ZrMoSe2Te2 (#6); PBE+D3(BJ); electronic DOS in a window of about ±0.4 eV centered on the Fermi energy: 0.638 states/eV per atom
FePtNi2 (#10), biaxially strained by +1.5% in the (010) plane; PBEsol; electronic DOS in a window of about ±0.4 eV centered on the Fermi energy: 0.955 states/eV per atom; degree of spin polarisation around EF: -49.95 %; largest local magnetic moment (spin contribution): 2.967 Bohr magnetons; E(ε) − E(0): 3.930 meV per atom; direction-averaged in-plane stress σip (positive for tension): 3.482 GPa
Ti4RuNi3Si4 (#6); optB86b-vdW; electronic DOS in a window of about ±0.4 eV centered on the Fermi energy: 0.708 states/eV per atom
BaNi2PAs (#99), (001)-layered antiferromagnetic order; PBE; electronic DOS in a window of about ±0.4 eV centered on the Fermi energy: 0.636 states/eV per atom; largest local magnetic moment (spin contribution): 0.341 Bohr magnetons; total energy minus that of the run with ferromagnetic starting moments: 2.20 meV per Ni atom
GeSi5C5Sn (#8); PBEsol; electronic DOS in a window of about ±0.4 eV centered on the Fermi energy: 0.103 states/eV per atom
Co3S4 (Fd-3m), +1.5% biaxial strain in the (110) plane; PBE; electronic DOS in a window of about ±0.4 eV centered on the Fermi energy: 0.686 states/eV per atom; E(ε) − E(0): 3.855 meV per atom; direction-averaged in-plane stress σip (positive for tension): 3.009 GPa
Mg2Cu (#180), +1% uniaxial deformation along [1-100]; r²SCAN; electronic DOS in a window of about ±0.4 eV centered on the Fermi energy: 0.305 states/eV per atom; E(ε) − E(0): 0.386 meV per atom; uniaxial stress (+ tensile, − compressive): 0.767 GPa
AgCu3O8 (#38); r²SCAN; electronic DOS in a window of about ±0.4 eV centered on the Fermi energy: 0.434 states/eV per atom
ordered Sn0.25Ge0.375Si0.375 (#8), -2.4% uniaxial deformation along [100]; r²SCAN; electronic DOS in a window of about ±0.4 eV centered on the Fermi energy: 0.042 states/eV per atom
Mn3SnO (#166), constrained to the Mn3SnC lattice; r²SCAN; electronic DOS in a window of about ±0.4 eV centered on the Fermi energy: 0.480 states/eV per atom; largest local magnetic moment (spin contribution): 2.893 Bohr magnetons
TaW2SnSe3S5 (#156), biaxially strained by +2.4% in the (0001) plane; PBE+D3(BJ) (remark: doubtful: the result may owe much to the strain of another method's geometry); electronic DOS in a window of about ±0.4 eV centered on the Fermi energy: 0.309 states/eV per atom
Hf2WMo3N6 (#156), at 6 GPa; r²SCAN; electronic DOS in a window of about ±0.4 eV centered on the Fermi energy: 0.336 states/eV per atom
HfCo5NiGe6 (#35); r²SCAN (remark: doubtful: the run may have ended in a false, metastable or unconverged electronic or spin state); electronic DOS in a window of about ±0.4 eV centered on the Fermi energy: 0.649 states/eV per atom; degree of spin polarisation around EF: -13.50 %; largest local magnetic moment (spin contribution): 1.327 Bohr magnetons
ZrSiGe2 (#115); r²SCAN; electronic DOS in a window of about ±0.4 eV centered on the Fermi energy: 0.359 states/eV per atom
CuO2 (#227); PBEsol; electronic DOS in a window of about ±0.4 eV centered on the Fermi energy: 0.794 states/eV per atom; largest local magnetic moment (spin contribution): 0.316 Bohr magnetons
PtSSe (#2), ordering with P-1 symmetry, 62% of pairs unlike; PBE+D3(BJ); electronic DOS in a window of about ±0.4 eV centered on the Fermi energy: 0.189 states/eV per atom; ΔE vs. C2/m order: -3.719 meV per atom
Sn6C5 (#12); PBE; electronic DOS in a window of about ±0.4 eV centered on the Fermi energy: 0.287 states/eV per atom
Hf2Ta3NbC6 (#6), biaxially strained by -1% in the (001) plane; r²SCAN; electronic DOS in a window of about ±0.4 eV centered on the Fermi energy: 0.266 states/eV per atom; E(ε) − E(0): 4.663 meV per atom; direction-averaged in-plane stress σip (positive for tension): -6.541 GPa
Ti6SeS5 (#187), (0001) biaxial strain, ε∥ = +1.5%, ε⊥ = 0; PBEsol; electronic DOS in a window of about ±0.4 eV centered on the Fermi energy: 0.628 states/eV per atom; E(ε) − E(0): 5.760 meV per atom; direction-averaged in-plane stress σip (positive for tension): 4.347 GPa
GeC11 (P-6m2); LDA; electronic DOS in a window of about ±0.4 eV centered on the Fermi energy: 0.035 states/eV per atom
fcc Ni, FM state; RPBE; electronic DOS in a window of about ±0.4 eV centered on the Fermi energy: 1.570 states/eV per atom; degree of spin polarisation around EF: -70.16 %; largest local magnetic moment (spin contribution): 0.652 Bohr magnetons; free-carrier plasma energy averaged over all directions: 6.871 eV; direction-averaged resistivity scaling figure of merit (ρ0λ): 4.322 10⁻¹⁶ Ω m² [experiment: Ni (Fm-3m): ordered moment 0.62 μB (for Ni, neutron scattering), plasma energy 4.9 eV, product of resistivity and mean free path 18.3 10⁻¹⁶ Ω m² (film, 295 K, by Fuchs' model, Fuchs-Sondheimer fit of resistivity against thickness)]
Ti3V3Al2C4 (#156), constrained to the Ti3Ta3Al2C4 lattice; PBEsol; electronic DOS in a window of about ±0.4 eV centered on the Fermi energy: 0.496 states/eV per atom
Nb5B6 (#65); r²SCAN+rVV10+SOC; electronic DOS in a window of about ±0.4 eV centered on the Fermi energy: 0.268 states/eV per atom
Nb3WS8 (#44); PBE+D3(BJ) (remark: doubtful); electronic DOS in a window of about ±0.4 eV centered on the Fermi energy: 0.552 states/eV per atom
WZrS2Te2 (#6), +0.8% uniaxial deformation along [010]; PBE+D3(BJ); electronic DOS in a window of about ±0.4 eV centered on the Fermi energy: 0.326 states/eV per atom; E(ε) − E(0): 0.443 meV per atom; uniaxial stress (+ tensile, − compressive): 0.806 GPa
WMoSe2Te2 (#6), uniaxial [100] strain of +2%, laterally clamped; TPSS; electronic DOS in a window of about ±0.4 eV centered on the Fermi energy: 0.319 states/eV per atom
ordered PbGe2.5Si2.5 (#156), biaxially strained by -0.8% in the (0001) plane; r²SCAN; electronic DOS in a window of about ±0.4 eV centered on the Fermi energy: 0.093 states/eV per atom; E(ε) − E(0): 1.587 meV per atom; direction-averaged in-plane stress σip (positive for tension): -1.215 GPa
ZrMn6Al3As3 (P-6m2), +4.5% biaxial strain in the (0001) plane, other dimensions held; SCAN; electronic DOS in a window of about ±0.4 eV centered on the Fermi energy: 0.465 states/eV per atom; degree of spin polarisation around EF: -17.58 %; largest local magnetic moment (spin contribution): 2.584 Bohr magnetons
Na2ReSe4 (P-62m); r²SCAN; electronic DOS in a window of about ±0.4 eV centered on the Fermi energy: 0.567 states/eV per atom
alpha-AgF2, biaxially strained by +3% in the (001) plane; r²SCAN+D3(BJ); electronic DOS in a window of about ±0.4 eV centered on the Fermi energy: 0.461 states/eV per atom; E(ε) − E(0): 9.013 meV per atom; direction-averaged in-plane stress σip (positive for tension): 3.955 GPa
hexagonal MnPtGa (P63/mmc), no spin; PBEsol; electronic DOS in a window of about ±0.4 eV centered on the Fermi energy: 1.807 states/eV per atom
Hf3Zr3AlSn (#148); LAK; electronic DOS in a window of about ±0.4 eV centered on the Fermi energy: 1.054 states/eV per atom